First-principles data

Calculations on ordered Al0.75Ga0.25Sb [P-43m] (+1% biaxial strain in the (001) plane) with DFT (PBEsol) yield an E_strain of 1.461 meV atom⁻¹ and a mean in-plane stress (negative in compression) of 0.798 GPa.

Calculations on NiFeSrO4 [Cm] with PBE+U yield a lattice constant a of 18.82 angstrom, a lattice parameter b of 8.141 angstrom, a cell parameter along the c axis of 5.283 angstrom and an angle β between the conventional lattice vectors a and c of 90.10 degrees.

With r2SCAN meta-GGA, we obtain for B20 MnSi [P213] a N(E) within ~0.2 eV of E_F of 0.394 states/eV per atom, a spin polarization ratio near the Fermi energy of -4.40 % and a maximum spin magnetic moment on a single atom of 2.152 Bohr magnetons. When it is measured, the ordered moment is 0.4 μB (B20, for Mn, approximate, low-temperature helical phase).

Calculations on rock-salt CaS [Fm-3m] with PBE+D3 yield a theoretical E_g^dir of 3.148 eV. When CaS (Fm-3m) is measured, the smallest direct gap is 5.3 eV.

With TPSS, we obtain for a sheet of MnBi2Te4 an EA of 3.99 eV.

With PBE0, we obtain for HfS3 [P21/m] a theoretical E_g^dir of 2.936 eV. In the lab, HfS3 (monoclinic ZrSe3-type, P21/m) shows a smallest direct gap of 2.3 eV (nanostructure, UV-vis-NIR absorption).

Calculations on GaLiCs2I6 [P4/mmm] with WC yield a mean atomic volume of 37.4 Å3/atom.

With HSE06@PBE, we obtain for ordered Ca0.5Sr0.5O2 [I422] (+3% uniaxial strain along [001]) a theoretical band gap of 4.60 eV.

With DFT (PBE), we obtain for Mn3CdTe4 [P-3m1] (at 4.5 GPa) a lattice constant a of 4.047 angstrom, a cell parameter along the c axis of 12.96 angstrom, a volumetric mass density of 7.117 g cm⁻³, a mean distance to the closest neighbouring atom of 2.822 angstrom, a minimum distance from Te to its nearest neighbors of 2.791 angstrom and a d_max from Te to its first coordination shell of 2.975 angstrom.

Calculations on FeHfB [P-62m] with optB88-vdW yield a ΔH_f of -0.64 eV atom⁻¹.

With HSE06 hybrid DFT, we obtain for a sheet of HfSSe (on the lattice of PtSSe) an EA of 4.86 eV.

With DFT (PBEsol), we obtain for PbSnBa2O6 [P4/mmm] a ΔH_f of -2.02 eV atom⁻¹.

With DFT (PBEsol), we obtain for ordered Ta0.5Nb0.5Co3 [P-6m2] (+2.4% biaxial strain in the (0001) plane) a strain perpendicular to the (0001) plane of -1.462 %.

With mBJ, we obtain for AlInMgO4 [R3m] (at 6 GPa) a theoretical band gap of 4.86 eV.

With DFT (PBEsol), we obtain for FeNa2O3 [Cmc21] a maximum spin magnetic moment on a single atom of 2.605 Bohr magnetons.

Calculations on TaAs [I41md] (-0.75% biaxial strain in the (001) plane) with DFT-LDA yield an E_strain of 2.296 meV atom⁻¹ and a mean in-plane stress (negative in compression) of -2.616 GPa.

With SevenNet-l3i5 (machine-learned potential), we obtain for WZn6TeN8 [Pm] (-2.4% uniaxial strain along [001]) an E_strain of 3.429 meV atom⁻¹ and a tension-positive uniaxial stress of -3.519 GPa.

With DFT-LDA, we obtain for TiSeTe [Pm] (on the lattice of MoSeTe) a N(E) within ~0.4 eV of E_F of 0.472 states/eV per atom.

With HSE06@PBE, we obtain for β-tridymite SiO2 [P63/mmc] (+1.6% uniaxial strain along [0001]) a theoretical band gap of 7.08 eV. As measured, unstrained SiO2 (amorphous, fused silica) has a band gap of 8.9 eV.

Calculations on ordered Ga0.5Al0.5P [R3m] with PBE+D3(BJ) yield a mean atomic volume of 20.5 Å3/atom.

With DFT (PBE), we obtain for wurtzite AlSb [P63mc] a hole effective mass (harmonic mean over directions) of 0.199 m0. As measured, AlSb (F-43m) has a hole mass of 0.4 m_e.

Calculations on SnZrHf2O8 [P-42m] with DFT (PBE) yield a conduction-band effective mass of 0.76 m0.

With DFT (PBEsol), we obtain for ordered Zr0.25Ti0.75O2 [I-42m] a volumetric mass density of 4.963 g cm⁻³, a mean distance to the closest neighbouring atom of 1.895 angstrom, a lattice constant a of 4.840 angstrom, a cell parameter along the c axis of 10.37 angstrom and a mean Ti-site bond distance (CN = 4) of 1.890 angstrom.

Calculations on GeBiSbSe4 [R3m] with PET-MAD-S 1.6 (machine-learned potential) (remark: doubtful: it includes the strain energy of another functional's geometry) yield a ΔH_f of -0.29 eV atom⁻¹.